Simulation summary

HSE06 run on intermetallic MoNi5 in Cmmm, #65, at p = 4 GPa finished: theoretical band gap = 0.00 eV
HSE06 run on wurtzite CdSe finished: theoretical band gap = 1.64 eV; vs experiment: band gap 1.7 eV (bulk)
HSE06 run on yttrium zinc platinum germanide (YZnPtGe2) in F222, #22 finished: theoretical band gap = 0.00 eV
SG4 run on BeCd3S2Se2 in R3m finished: theoretical band gap = 0.81 eV
WC run on intermetallic ZrIn2Zn in I4/mmm, #139 finished: theoretical band gap = 0.00 eV
HSE06 run on wurtzite BeSe in P63mc, #186 finished: theoretical band gap = 4.16 eV; vs experiment: BeSe (F-43m): band gap 4.0 eV
HSE12s run on zirconium titanium vanadium oxide (Zr2Ti3VO2) in Imm2, #44, uniaxially strained by -2.4% along [010] finished: theoretical band gap = 0.00 eV
HSE03+SOC run on Al3BP3As in Pmm2, #25 finished: theoretical band gap = 1.08 eV
HSE06 run on Sc2FeCuCo4C2 in I4/mmm, at 4 GPa finished: theoretical band gap = 0.00 eV
DD-PBE0 run on CaZn5S4Se2 in P3m1, #156 finished: theoretical band gap = 2.70 eV
PBEsol run on Ga5N2PAs2 in R3m, #160 finished: theoretical band gap = 0.00 eV
HSE06 run on cubic InN, uniaxially strained by -1% along [110] finished: theoretical band gap = 0.46 eV; vs experiment: unstrained InN (zincblende, F-43m): band gap 0.61 eV (direct)
optB86b-vdW run on 1T-PtTe2, uniaxial strain ∥ [11-20]: +1%, transverse dimensions constant finished: theoretical band gap = 0.00 eV; vs experiment: PtTe2 (layered 1T, P-3m1): band gap 0.5 eV (monolayer, scanning tunneling spectroscopy)
rSCAN run on intermetallic HfLi2 in P6/mmm, #191 finished: theoretical band gap = 0.00 eV
HSE06 run on sodium yttrium scandium sulfide (Na2YScS4) in P2/m, #10 finished: theoretical band gap = 2.93 eV
HSE06 run on cesium lithium zinc fluoride (CsLiZnF6) in P312, #149, strained +4.5% in shear between [11-20] and [1-100] (remark: doubtful) finished: theoretical band gap = 0.47 eV
HSE06 run on rubidium sodium sulfide (RbNaS) in P4/nmm, #129 finished: theoretical band gap = 3.37 eV
PBEsol run on Ag3TiF7 in R3m, +1% uniaxial strain along [11-20] finished: theoretical band gap = 1.36 eV
r2SCAN run on Na4OCl2 in I4/mmm finished: theoretical band gap = 2.66 eV
HSE06 run on SnSiGe2 in Pmm2, #25, uniaxial strain ∥ [100]: -2.4%, transverse dimensions constant finished: theoretical band gap = 0.00 eV
LDA run on chalcopyrite CuAlS2, biaxial ε_∥ = +1.5%, (110) plane (remark: doubtful: the result may owe much to the strain of another method's geometry) finished: theoretical band gap = 1.55 eV; vs experiment: unstrained CuAlS2 (I-42d): band gap 3.46 eV
vdW-DF2 run on CdSiAs2 in P-4m2, #115 finished: theoretical band gap = 0.00 eV; vs experiment: CdSiAs2 (chalcopyrite, I-42d): band gap 1.6 eV (298 K)
EV93 run on gallium aluminum nitride (GaAl3N4) in P-4m2, #115, biaxial ε_∥ = +2%, (100) plane finished: theoretical band gap = 3.26 eV; vs experiment: Al0.75Ga0.25N (alloy, wurtzite, P63mc): band gap 5.25 eV (film, 300 K, deep-UV photoluminescence)
HSE06 run on Fe2CrCSn in P4/mmm, +3% uniaxial strain along [001], other dimensions held finished: theoretical band gap = 0.00 eV